Formula; Symmetry; System; Theory; Remark; Mean atomic volume [A^3/atom]; experiment
Ta3.75Nb1.25Si3; I4/mcm; random alloy; DFT-r2SCAN; -; 15.9; -
NpAsS; P21/m; -; DFT-r2SCAN; -; 21.9; -
Nb0.75Al0.25B2; P6/mmm; random mixed crystal; DFT-r2SCAN; -; 9.1; -
Bi2Nb3S6; P63/mcm; -; DFT-r2SCAN; -; 22.9; -
Hf0.733Zn0.267Rh; Pm-3m; random mixed crystal; DFT-r2SCAN; The cell didn't keep the structure that is given, since it was strained by 7%, so its values are those of a distorted form; 16.2; -
orthorhombic Mg3 S2 Se1; Immm; -; DFT-r2SCAN; -; 18.6; -
monoclinic Pd1 Pt1 Te4; P2/m; -; r2SCAN+rVV10; -; 24.7; -
tetragonal ordered ZnTe0.5Se0.5; P-4m2; -; r2SCAN+rVV10; -; 25.2; -
tetragonal Bi1 La2 N1; P4/nmm; -; r2SCAN+rVV10; -; 27.5; -
Ba4RhCu; P2/m; -; r2SCAN+rVV10; -; 43.4; -
BiMoO4; Cmcm; -; DFT-r2SCAN; -; 13.5; -
LaP5O14; P21/c; -; DFT-r2SCAN; -; 13.3; -
CuPt-ordered GaAs0.5P0.5; -; -; DFT-r2SCAN; -; 21.5; -
rhombohedral Ga4 Hg1 Sb4 Se1; R3m; -; r2SCAN+rVV10; -; 28.5; -
monoclinic O8 Ti3 Zn2; C2/m; -; DFT-r2SCAN; -; 11.1; -
GdAl0.625Sc0.375O3; Pnma; random mixed crystal; DFT-r2SCAN; -; 11.2; -
Cu2HgGe0.6Sn0.4S4; I-42m; random alloy; DFT-r2SCAN; -; 20.5; -
monoclinic ordered Ba0.5Sr0.5O2; C2/m; -; DFT-r2SCAN; -; 15.6; -
MnAl0.5Ga0.5; P4/mmm; random alloy; DFT-r2SCAN; -; 14.0; -
RaPb2I6; C2/m; -; r2SCAN+rVV10; -; 46.5; -
GaPAs (89.3% As); P63mc; random mixed crystal; DFT-r2SCAN; -; 22.5; -
In4.5Ga2.5Te10; R32; random mixed crystal; r2SCAN+rVV10; -; 34.6; -
orthorhombic As1 Ba2 Br1 Se3; Pnma; -; r2SCAN+rVV10; -; 31.1; -
rhombohedral Al1 Ba2 Pd1; R3m; -; r2SCAN+rVV10; -; 38.2; -
triclinic O14 P4 Sr1 V2; P-1; -; r2SCAN+U; -; 12.3; -
Zn0.5Cd0.5Te; P63mc; random alloy; r2SCAN+rVV10; -; 31.2; -
monoclinic chromous fluoride; P21/c; -; r2SCAN+U; -; 13.1; volume 12.96 Å³/atom (diffraction)
Ge0.233In0.767Te; Fm-3m; random alloy; r2SCAN+rVV10; -; 28.9; -
rhombohedral Al1 O8 Pt3; R-3m; -; r2SCAN+rVV10; -; 11.4; -
NiMgV2O7; P21/c; random mixed crystal; r2SCAN+U; -; 11.5; -
Cu2CdSn0.083Ge0.917Se4; I-42m; random mixed crystal; DFT-r2SCAN; -; 23.2; -
monoclinic Ge1 O7 Ti3; P21/m; -; DFT-r2SCAN; -; 11.8; -